DFT results

Within hybrid DFT (HSE06), cubic Hf2TiN4 (space group Fd-3m, No. 227) is found to have a calculated band gap of 1.66 eV.
Within DFT (r2SCAN), Li3AlTeO6 (space group C2) (remark: the crystal is unstable) is found to have an oxidation limit against Li of 3.48 V and a reduction limit against Li of 3.12 V.
tetragonal LuPaAs2 (space group P4/nmm, No. 129) was studied in DFT (r2SCAN), where its volume equals 23.5 Å³/atom.
B1 neodymium monoantimonide was studied in DFT (r2SCAN), where its bulk modulus equals 59 GPa.
Within DFT (r2SCAN), tetragonal Os2IrAl5 (space group P4/mmm, No. 123) (no spin) is found to have a density of 10.64 g/cm³, a cohesive energy of 5.82 eV/atom and a states at Fermi level of 0.31 per eV per atom.
Within r²SCAN+rVV10, rhombohedral RbIn(CO3)2 (space group R-3m, No. 166) is found to have a density of 3.98 g/cm³ and a cohesive energy of 5.34 eV/atom.
trigonal CsGeIO6 (space group P312, No. 149) was studied in r²SCAN+rVV10, where its bulk modulus equals 65 GPa.
tetragonal Be5As2Se2 (space group P-4m2, No. 115) was studied in DFT (r2SCAN), where its net magnetic moment equals 0.00 μB/atom.
Within r²SCAN+rVV10, rhombohedral Li4CoO2F3 (space group R-3m, No. 166) is found to have a density of 3.72 g/cm³, an energy above competing phases of 1 meV/atom and a cohesive energy of 4.62 eV/atom.
Within DFT (r2SCAN), trigonal Pd2TeO6 (space group P312, No. 149) is found to have a density of 6.86 g/cm³ and a cohesive energy of 3.75 eV/atom.
When Cs2NaAlF6 (R-3m) is measured, the volume is 16.46 Å³/atom (diffraction). cubic Cs2NaAlF6 (space group Fm-3m, No. 225) was studied in r²SCAN0, where its volume equals 15.7 Å³/atom.
Within r²SCAN+rVV10, monoclinic TlAuSe3 (space group C2/c, No. 15) (remark: the crystal is unstable) is found to have an energy given off on taking up O2 of 3.07 eV per molecule.